Simulation summary

| formula | symmetry | system | method | remark | result | observed |
|---|---|---|---|---|---|---|
| lithium zinc arsenide (LiZnAs) | No. 129 | (103) face | r2SCAN | - | surface energy γ 0.5 J m⁻² | - |
| (101) Co4Fe5Ge surface | No. 12 | - | r2SCAN | - | surface energy γ 2.4 J m⁻² | - |
| Sc2Ti2O7 | C2/m | - | r2SCAN | - | elongation of the Wulff shape 1.01; ECS flatness 1.08; area fraction of the dominant facet family in the Wulff shape 30 %; Wulff-shape surface energy Σγ_hkl A_hkl/ΣA_hkl 1.116 J m⁻²; formation energy of a 5-nanometer particle -3.443 eV/atom; Wulff shape sphericity Ψ 0.93 | - |
| Mn16O31Se | No. 8 | - | HSE06 | - | density 5.35 g/cm^3; energy relative to competing phases 150 meV/atom | - |
| Ca2GeO4 | Pbam | - | r²SCAN+rVV10 | - | E_f -2.7 eV/atom | - |
| AsNaZn | No. 129 | - | HSE06 | - | computed E_gap 1.3 eV | - |
| (100) Ga4NiTb surface | No. 63 | no spin | r2SCAN | - | workfunction 4.2 eV | - |
| Co4O9Ta2 | No. 165 | neutral missing oxygen atom, O-rich | r2SCAN | - | ΔE_f 5.3 eV | - |
| (100) IrMoTa2 surface | No. 131 | - | r2SCAN | on the Ta side of (100), next to Ta | ΔE‡_diss from CH4(g) (r²SCAN) 0.363 eV; E_a(CH4* dissociation, r2SCAN) 0.52 eV; r²SCAN transition state energy for dissociative chemisorption of CH4 0.36 eV | - |
| copper thiochromite (CuCr2S4) | No. 227 | (310) face | r2SCAN | - | surface energy γ 0.9 J m⁻² | - |
| AuIn2Pd | No. 225 | - | r²SCAN+rVV10 | - | cell volume per atom 18 A^3/atom | - |
| N2Ti3Zn | No. 194 | - | r2SCAN | - | net spin moment 0.0 μB/atom | - |
| NiAsSe | P213 | - | r2SCAN | - | net spin moment 0.0 μB/atom | - |
| OSZn2 | No. 122 | - | r²SCANh | - | computed minimum direct band gap 2.44 eV; density 4.89 g/cm^3; energy relative to competing phases 69 meV/atom | - |
| sulvanite-type copper tantalum selenide | - | - | HSE06 | - | computed E_gap 2.5 eV | optical gap = 2.35 eV (at an unstated temperature, by optical absorption) |
| K2Te3Zr | No. 14 | - | r2SCAN | - | net spin moment 0.0 μB/atom | - |